{"formula": "ordered Ge0.875Si0.125", "sg": "Cmm2", "case": "neutral O in an interstitial position (O_i), 32-atom supercell, Ge-rich conditions", "xc": "optB88-vdW", "remark": "doubtful: it includes the strain energy of another functional's geometry", "formation energy [eV]": -1.99}
{"formula": "delta′-dititanium nitride(001) surface", "sg": "I41/amd", "case": "t_film = 6.6 Å", "xc": "DFT-PBEsol", "mean distance to the nearest neighbour [Å]": 2.037, "distance between the film's outermost nuclei [Å]": 4.640, "shortest distance between two atoms [Å]": 1.982}
{"formula": "yttrium disilicate (Y2Si2O7)", "case": "(110) thin film, thickness ~11 Å, S replacing the outermost O atoms", "xc": "HSE06@PBE", "ionization energy [eV]": 7.49}
{"formula": "antiperovskite Sr3PbO", "sg": "Pm-3m", "xc": "DFT-PBE", "highest zone-centre vibration of the computed cell [cm⁻¹]": 225.7}
{"formula": "MgCdZn2O4(010) surface", "sg": "Amm2", "case": "t_film = 8.0 Å", "xc": "DFT-HSE06", "computed smallest direct gap [eV]": 0.616}
{"formula": "Si5C3SnGe", "sg": "Cm", "xc": "DFT (LDA)", "remark": "doubtful: the cell and its end members may not have kept one structure", "energy of mixing from Si5C3Ge2 and Si5C3Sn2 in the Cm structure [meV/atom]": 36.28}
{"formula": "tetragonal strontium titanate", "sg": "I4/mcm", "xc": "DFT-PBEsol", "computed smallest direct gap [eV]": 1.976, "experiment": "band gap 3.26 eV (perovskite, single crystal, 3 K, optical absorption)"}
{"formula": "WMo3S8", "sg": "Pm", "case": "sheet, 1 layer", "xc": "SevenNet-l3i5+D3(BJ) (machine-learned potential)", "cleavage energy [J/m2]": 0.53}
{"formula": "Hf6ZrTiN8", "sg": "Cm", "xc": "SevenNet-l3i5 (machine-learned potential)", "shear modulus (Hill average) [GPa]": 129.7, "Young's modulus (Hill average) [GPa]": 336.2, "highest zone-centre vibration of the computed cell [cm⁻¹]": 635.1, "energy of mixing from Hf3ZrN4 and Hf3TiN4 in the Imm2 structure [meV/atom]": 3.254, "Poisson's ratio (Hill average)": 0.296, "longitudinal speed of sound in a polycrystal [km/s]": 6.142}
{"formula": "ordered Ge0.2Si0.8", "sg": "C2/m", "xc": "PET-OMat-S (machine-learned potential)", "volume [Å³/atom]": 21.0}
{"formula": "Ta2O5", "sg": "Pmmn", "case": "(010) surface, 19.7 Å film", "xc": "DFT (LDA)", "computed band gap [eV]": 0.99, "experiment": "bulk Ta2O5 (phase not stated): band gap 3.9 eV"}
{"formula": "ordered Mg0.5Cd0.5Se", "sg": "I-42d", "xc": "RPBE", "remark": "doubtful: it includes the strain energy of another functional's geometry", "formation energy [eV/atom]": -0.90}